DFT results

| Compound | Space group | Method | Remark | Result | measured |
|---|---|---|---|---|---|
| Pb3SnS4 | C2/c | HSE03 | - | calculated E_g (direct) 0.402 eV | - |
| AlCuMg₂Te₄ | I4̄2m | PBEsol | - | mean atomic volume 30 Å3/atom | - |
| NiCo₄Fe₅ | P4/mmm | PBEsol | - | net magnetic moment μ 2.1 μB/atom | NiCo4Fe5 (alloy, Im-3m): saturation moment per atom = 2.126 μB (300 K, VSM saturation at room temperature) |
| AlIn₂VO₆ | R3 | LDA | doubtful: it includes the strain energy of another functional's geometry | formation energy -2.4 eV atom⁻¹ | - |